First-principles data

trigonal V5Mo [P-3m1], -1.2% biaxial strain in the (0001) plane by DFT (LDA) → calculated band gap 0.00 eV
CaFe2O4-type strontium indate by optB88-vdW → calculated band gap 1.99 eV; vs measured: band gap 3.67 eV (orthorhombic, powder, diffuse reflectance)
cubic aluminum nitride (AlN) [Fm-3m], +0.5% biaxial strain in the (001) plane by LC-ωPBE → calculated band gap 11.52 eV; vs measured: unstrained AlN (2H, P63mc): band gap 6.2 eV (300 K)
triclinic Al2IClBr4 [P1] by r2SCANh+SOC → calculated band gap 4.20 eV
orthorhombic Al3VO4Cl4 [Fmm2] by r2SCAN+D3(BJ) → calculated band gap 1.20 eV
Pd5In [P-6m2] by DFT-HSE06 → calculated band gap 0.00 eV
monoclinic Sn5SeTe4 [C2/m] by DFT-HSE06 (remark: doubtful: the gap is so narrow that the bands may be crossed or inverted) → calculated band gap 0.13 eV
hexagonal Ba2Zn2Sb2O [P63/mmc] by DFT-HSE06 → calculated band gap 1.09 eV